VTlF$_{8}$ [Amm2]
functional: HSE06
calculated lowest direct band-gap energy E$_{dir}$: 4.187 eV

TlSrO$_{6}$I [P312]
functional: GGA-PBEsol
remark: doubtful: two programs disagree under PBEsol
calculated lowest direct band-gap energy E$_{dir}$: 1.702 eV

V$_{2}$Zn$_{3}$O$_{8}$ [R$\bar{3}$m], (0001) plane strained biaxially by +2%
functional: RS-DDH
calculated lowest direct band-gap energy E$_{dir}$: 5.356 eV
measured: unstrained V2Zn3O8 (Cmce): band gap 2.96 eV (powder, UV-vis absorption edge with integrating sphere)

C6Cl2N4S2 [P21/c], at 6 GPa
functional: r2SCAN+SOC
calculated lowest direct band-gap energy E$_{dir}$: 1.213 eV

C$_{12}$H$_{4}$N$_{2}$Se$_{2}$ [P$\bar{1}$]
functional: HISS
calculated lowest direct band-gap energy E$_{dir}$: 1.171 eV

Rb3TcO4 [I-42m], -2% uniaxial strain along [100]
functional: HLE17
calculated lowest direct band-gap energy E$_{dir}$: 1.178 eV

half-Heusler HfNiSn [F-43m]
functional: HSE06
calculated lowest direct band-gap energy E$_{dir}$: 1.478 eV

B6As5Sb [Pm], -1% biaxial strain in the (100) plane
functional: HSE06
calculated lowest direct band-gap energy E$_{dir}$: 1.692 eV
m$_{h}$* (harmonic average over directions): 0.238 m_0
ΔE vs. the undeformed cell: 3.245 meV/atom
mean in-plane stress σ$_{∥}$ (positive = tensile): -3.652 GPa

SnHgSeTe [P6$_{3}$mc]
functional: HSE06
calculated lowest direct band-gap energy E$_{dir}$: 0.712 eV
median energy of optical transitions: 3.311 eV

fergusonite NbLaO$_{4}$
functional: HISS
calculated lowest direct band-gap energy E$_{dir}$: 6.285 eV
m$_{h}$* (harmonic average over directions): 1.648 m_0
measured: band gap 4.35 eV (monoclinic fergusonite, powder, UV-vis diffuse reflectance)

Ag2MgSiO4 [I-4], at 6 GPa
functional: WC
calculated lowest direct band-gap energy E$_{dir}$: 1.042 eV

AlB$_{2}$N$_{3}$ [P$\bar{6}$m2]
functional: HSE06
calculated lowest direct band-gap energy E$_{dir}$: 0.955 eV

Ga$_{4}$Pb$_{4}$GeS$_{12}$ [P$\bar{4}$2$_{1}$c], (001) plane strained biaxially by +1.2%
functional: r2SCAN+rVV10
calculated lowest direct band-gap energy E$_{dir}$: 2.704 eV
measured: unstrained Ga4Pb4GeS12 (P-421c): band gap 2.35 eV (optical spectrum)

Ta$_{2}$O$_{5}$ [C2/m]
functional: B3LYP
calculated lowest direct band-gap energy E$_{dir}$: 5.195 eV
median energy of optical transitions: 9.692 eV
measured: Ta2O5 (Amm2): band gap 4.0 eV (powder, diffuse reflectance)

Rb$_{2}$Cs$_{2}$TeSe [Imma]
functional: HSE06
calculated lowest direct band-gap energy E$_{dir}$: 2.735 eV

ZrPtSe$_{3}$Te [Pm]
functional: HSE06
remark: doubtful
calculated lowest direct band-gap energy E$_{dir}$: 0.370 eV

Na3ScF6 [Fm-3m]
functional: HSE06
calculated lowest direct band-gap energy E$_{dir}$: 7.743 eV
median energy of optical transitions: 13.90 eV

Ga$_{4}$NP$_{2}$As [Pmm2]
functional: HSE06
remark: doubtful
calculated lowest direct band-gap energy E$_{dir}$: 0.426 eV

Ca6W2N6O [R-3]
functional: DD-r2SCANH
calculated lowest direct band-gap energy E$_{dir}$: 2.902 eV
median energy of optical transitions: 6.833 eV

GaAlLa$_{2}$O$_{6}$ [R$\bar{3}$]
functional: HSE06
calculated lowest direct band-gap energy E$_{dir}$: 6.005 eV
median energy of optical transitions: 10.90 eV

Bi$_{2}$Si$_{3}$O$_{9}$ [P6$_{3}$/m], at a pressure of 8 GPa
functional: GW (G0W0@HSE06)
calculated lowest direct band-gap energy E$_{dir}$: 5.952 eV

C16H6N4O4 [P21], at 4.5 GPa
functional: PBE0
calculated lowest direct band-gap energy E$_{dir}$: 2.676 eV

LiH$_{3}$N$_{3}$C$_{3}$Se$_{3}$Cl [R3m], at a pressure of 2 GPa
functional: GLLB-SC
calculated lowest direct band-gap energy E$_{dir}$: 2.323 eV

CuLaSrS$_{3}$ [Cmcm], [010] axis strained uniaxially by +1.6%
functional: optB86b-vdW
calculated lowest direct band-gap energy E$_{dir}$: 1.613 eV
measured: unstrained CuLaSrS3 (alloy, Pnma): band gap 1.86 eV (diffuse reflectance)

As$_{2}$STe$_{2}$ [R$\bar{3}$m]
functional: SCAN
calculated lowest direct band-gap energy E$_{dir}$: 0.737 eV

Cd$_{2}$SSe [P3m1], shear strain of +2.25% between the [11$\bar{2}$0] and [1$\bar{1}$00] directions
functional: HSE06@PBE
calculated lowest direct band-gap energy E$_{dir}$: 1.459 eV

HgCdSeTe [Pmm2], (010) plane strained biaxially by +3%
functional: HSE06
calculated lowest direct band-gap energy E$_{dir}$: 0.228 eV

ULi$_{4}$K$_{2}$O$_{6}$ [P$\bar{3}$m1]
functional: MN12-SX
calculated lowest direct band-gap energy E$_{dir}$: 4.442 eV

Al$_{4}$CO$_{4}$ [Cmc2$_{1}$]
functional: LDA
calculated lowest direct band-gap energy E$_{dir}$: 3.905 eV

wurtzite BeSe [P6$_{3}$mc]
functional: GGA-PBEsol
calculated lowest direct band-gap energy E$_{dir}$: 3.976 eV
measured: BeSe (zincblende, F-43m): smallest direct gap 5.5 eV (direct gap at zone centre)

MgGa2S4 [R3m]
functional: DD-RSH-CAM
calculated lowest direct band-gap energy E$_{dir}$: 2.014 eV

Pt$_{2}$SnTiS$_{8}$ [P2/m]
functional: HSE06
calculated lowest direct band-gap energy E$_{dir}$: 0.947 eV